Calculated properties

rVV10 run on C₈H₂₀AuF₆N₄P in C2/m, #12, under 4 GPa finished: atomic volume = 7.9 Å³/atom [experimental value: C8H20AuF6N4P (C2/m) at ambient pressure: volume = 9.40 Å³/atom (90 K, diffraction)]